Simulation summary

Cl3In4P3 (P-1) by optB88-vdW => mean atomic volume 25.8 Å^3/atom
SSn2Te3 (Cm), +3% biaxial strain in the (010) plane by rev-vdW-DF2 => mean atomic volume 30.0 Å^3/atom
SiSn (R3m), -2.25% uniaxial strain along [11-20] by DFT-PBE => mean atomic volume 27.6 Å^3/atom
ScHgInC2 (P-4m2) by DFT-PBEsol => mean atomic volume 17.6 Å^3/atom
S3SeZn4 (P3m1), +1% biaxial strain in the (11-20) plane by CHGNet 0.3.0 (machine-learned potential) => mean atomic volume 21.2 Å^3/atom
NaCl-type mercury(II) sulfide by DFT-r2SCAN => mean atomic volume 21.0 Å^3/atom [measured: HgS (F-43m): volume = 25.05 Å³/atom (diffraction)]
CPbSiSn (P3m1) by DFT-PBEsol => mean atomic volume 22.0 Å^3/atom
2H-SSeW by PBE+D3(BJ) => mean atomic volume 18.5 Å^3/atom